First-principles data

CoPtNi2Si4 (Pmm2); PET-OMat-S (machine-learned potential); volume 12.4 Å³/atom
C28H32CdO9 (C2), external pressure of 1.5 GPa; rVV10; volume 8.5 Å³/atom; vs experiment: C28H32CdO9 (C2) at ambient pressure: volume 9.73 Å³/atom (295 K, diffraction)
urea (CH4N2O) (P-421m), external pressure of 3 GPa; HSE06+D3; change in volume -11.11 %
CuAg5 (Cmmm), -3% isotropic strain within the (001) plane; DFT (PBEsol); volume 15.5 Å³/atom